Calculated properties

Q: What does HSE06@PBE give for InN2Y in No. 166 (external pressure of 1.5 GPa)?
A: The calculated smallest direct gap is 3.136 eV.

Q: What does HSE06 give for YScO3 in P3m1?
A: The calculated smallest direct gap is 5.591 eV.

Q: What does r²SCAN give for As2GaIn3P2 in No. 160?
A: The calculated smallest direct gap is 0.459 eV.

Q: What does PBEsol give for wurtzite GaN?
A: The calculated smallest direct gap is 1.900 eV.
When it is measured, the band gap is 3.4 eV (2H).

Task: estimate the GLLB-SC result for O6SnSr2Ti in No. 87 (+1% (001) biaxial strain).
Answer: calculated smallest direct gap 5.240 eV

Q: What does rSCAN give for Br3Cl3La2 in No. 6 (shear strain of +5.4% between the [010] and [001] directions)?
A: The calculated smallest direct gap is 3.837 eV.

Q: What does HSE06@PBE give for Al2SSe in No. 187?
A: The calculated smallest direct gap is 3.159 eV.

Q: What does HSE06@PBE give for Cd4SeTe3 in No. 25?
A: The calculated smallest direct gap is 1.177 eV.

Q: What does HSEsol give for cubic perovskite PbSnO3 in Pm-3m?
A: The calculated smallest direct gap is 3.599 eV.
In the lab, PbSnO3 (Fd-3m) shows a band gap of 2.8 eV (powder, UV-vis diffuse reflectance).

Q: What does LDA give for O2SnZn in No. 99?
A: The calculated smallest direct gap is 1.786 eV.

Q: What does PBEsol give for Ge5N8Sn in No. 166?
A: The calculated smallest direct gap is 1.068 eV.

Q: What does TPSS give for GeHgMgO6Sn in No. 146?
A: The calculated smallest direct gap is 1.414 eV.

Task: estimate the revPBE result for HfZr3S8 in I-42m (at 0.5 GPa).
Answer: calculated smallest direct gap 1.094 eV

Task: estimate the WC result for In2GaP2As in Imm2.
Answer: calculated smallest direct gap 0.430 eV

Task: estimate the HSE06 result for O6Si2Ti in No. 21 (external pressure of 12 GPa).
Answer: calculated smallest direct gap 6.241 eV

Task: estimate the HSE06@PBE result for matlockite-type BiClO.
Answer: calculated smallest direct gap 4.194 eV
Measurements on it find a smallest direct gap of 3.5 eV (298 K, optical absorption).

Task: estimate the HSE06@PBE result for a sheet of Sb2SSeI2 (+3% biaxial strain in its plane).
Answer: calculated smallest direct gap 2.271 eV

Task: estimate the HSE06@PBE result for HfO4Zr in No. 115 (under uniaxial strain of +1.6% in the [110] direction).
Answer: calculated smallest direct gap 6.257 eV

Q: What does GW (G0W0@PBE) give for CaF2 in Fm-3m (+1% uniaxial strain along [001])?
A: The calculated smallest direct gap is 10.64 eV.
Experimentally, unstrained CaF2 (Fm-3m) has a smallest direct gap of 12.1 eV (far-UV reflectance).

Task: estimate the PBE+rVV10L result for PtS4Zr in No. 10 (-4.5% (100) biaxial strain).
Answer: calculated smallest direct gap 0.556 eV

Task: estimate the HSE06@PBE result for SrCaPt3O8 in R3m (-2.4% uniaxial strain along [11-20], other dimensions held).
Answer: calculated smallest direct gap 2.732 eV

Task: estimate the HSE06 result for a freestanding sheet of S6Sn2Zr (fixed Sn2GeS6 cell).
Answer: calculated smallest direct gap 2.122 eV

Task: estimate the PBEsol0 result for Ga3InP4 in No. 115.
Answer: calculated smallest direct gap 2.847 eV

Task: estimate the HSE06 result for PbS2Sn in No. 12 (remark: doubtful: the step to a band edge, which was taken from another method's bands, may not hold here).
Answer: calculated smallest direct gap 0.166 eV